Task: estimate the rigid-ion Morse (force field) result for ordered Ba₀.₅Ca₀.₅TiO₃ (I4̄2m) (+3.6% biaxial strain in the (100) plane) (remark: doubtful).
Answer: volume 12.8 Å³ per atom

Task: estimate the AM05 result for Au2I3 (R-3c) (at 8 GPa).
Answer: volume 26.2 Å³ per atom

Task: estimate the DFT-PBEsol result for O₃ScY (P3m1) (at 10 GPa).
Answer: volume 11.4 Å³ per atom

Task: estimate the PBE+D3(BJ) result for ScB3N4 (Pmm2).
Answer: volume 10.6 Å³ per atom

Task: estimate the SevenNet-l3i5 (machine-learned potential) result for ordered YTa₀.₅Nb₀.₅O₄ (C2) (-1.2% biaxial strain in the (010) plane).
Answer: volume 12.5 Å³ per atom

Experimentally, FNa (Fm-3m) has a volume of 12.49 Å³/atom (341 K, diffraction).
Task: estimate the DFT-PBE result for rocksalt FNa (Fm3̄m).
Answer: volume 13.0 Å³ per atom

Q: What does PET-OMat-S (machine-learned potential) give for Al₂GaIn₃Sb₆ (P3m1) (-0.5% biaxial strain in the (11-20) plane)?
A: The volume is 33.1 Å³ per atom.

As measured, unstrained LiHg (Pm-3m) has a volume of 17.76 Å³/atom (diffraction).
Task: estimate the rVV10 result for CsCl-type LiHg (Pm-3m) (-0.75% uniaxial strain along [110]).
Answer: volume 19.0 Å³ per atom